- r-BN (space group R3m): TPSSh computed bandgap energy 5.00 eV; vs measured: optical gap = 5.95 eV (3-layer polytype, 8 K, micro-photoluminescence)
- Sr2CdPbS4 (space group P2/m): HSE06 computed bandgap energy 2.27 eV
- Ag2AlF5 (space group Immm): r2SCAN+D3(BJ)-ATM computed bandgap energy 1.99 eV
- InGaV2O8 (space group C2/m): PBE0 computed bandgap energy 5.45 eV
- La4BiAsSb2 (space group P2/m): HSE06 computed bandgap energy 0.00 eV
- RbGaF3 (space group P-1): DD-RSH-CAM computed bandgap energy 9.06 eV
- Mg2TeSe (space group Pmc2_1): HSE06 computed bandgap energy 3.09 eV
- SrIBr (space group Pnma): r2SCANh computed bandgap energy 4.73 eV; vs measured: optical gap = 5.7 eV (78 K)